Formula  Symmetry  System  Theory  Computed bandgap [eV]  measured
Al2 Co1 Fe1 Ir2 Zr2  P-4m2  +1% uniaxial strain along [001]  PBEsol+DMFT  0.0  -
Ca2 Ga2 O5  Ima2  -2.4% uniaxial strain along [010]  hybrid DFT (HSE06)  4.1  -
Cu1 Nb16 Pt1  Cmmm  -  hybrid DFT (HSE06)  0.0  -
Au2 Bi1 In1  P4/mmm  -  WC  0.0  -
Ag1 Br2 Cl2 Tl1  Cm  -  HSE06+D3  2.0  -
Fe2 Mn1 Pd5 Pt2  P4mm  -  vdW-DF2  0.0  -
Al1 Cd2  Immm  -  sX-LDA  0.0  -
Mn4 Ni1 Ta5  P4/mmm  -  WC  0.0  -
Pb5 Se6 Zn1  C2/m  -  hybrid DFT (HSE06)  1.3  -
BaAg2SiSe2Te2  Fmm2  -  DFT (r2SCAN)  0.8  -
ordered In0.25Al0.75S  P63mc  +1% biaxial strain in the (0001) plane  HSE06+D3  2.2  -
Cd3 Fe1 Ir4  P4/mmm  -  WC  0.0  -
Ge1 S3 Se3 Sn2  R3  on the lattice of HfSn2S3Se3  optB88-vdW  0.7  -
carbon bisulfide  Pbcn  at 1.5 GPa  HISS  3.8  -
BaSr3Pt4Te4  C2/m  +1% uniaxial strain along [010], other dimensions held  r2SCAN+D3(BJ)-ATM  0.0  -
Cd3Ga3Si2SbO14  P321  -  r2SCAN0  4.9  -
Cd5 Mg1 S2 Te4  P3m1  -  DFT (PBEsol)  0.2  -
C10H10Cl2ZnN6O2  P-1  -  GW (G0W0 from PBE)  5.0  -
HgMoO4  I41/a  -  HISS  3.6  -
SnAsS3  R-3  on the lattice of SnPS3  hybrid DFT (HSE06)  1.4  -
Ag1 Hf1 Zr2  P4/mmm  +2% biaxial strain in the (110) plane, other dimensions held  LAK  0.0  -
chromium(III) vanadate  C2/m  on the lattice of NiVO4  hybrid DFT (HSE06)  2.1  unstrained CrVO4 (orthorhombic CrVO4-type (phase III), Cmcm): band gap = 2.62 eV (powder, 300 K, optical absorption)
Ru3 Ti1  I4/mmm  -  TM  0.0  -
10H-zinc monosulfide  -  +2.25% shear strain between [11-20] and [1-100]  hybrid DFT (HSE06)  3.4  unstrained ZnS (phase not stated): band gap = 3.68 eV (bulk, approximate value)